Computed values

Formula & Symmetry & Case & Functional & V/N [A^3/atom] & measured \\
\hline
WO3 & Pm-3m & -0.5% biaxial strain in the (001) plane & PBE & 14.0 & unstrained WO3 (P21/c): volume = 13.24 Å³/atom (diffraction) \\
RuCoNiSi6 & P3m1 & at 10 GPa & SevenNet-0 (machine-learned potential) & 13.1 & - \\
RbPbI$_2$Br & No. 47 & at 4 GPa & PET-MAD-S 1.6 (machine-learned potential) & 37.7 & - \\
SrCaTiSnO$_6$ & No. 82 & -1% (100) biaxial strain & PBE & 12.4 & - \\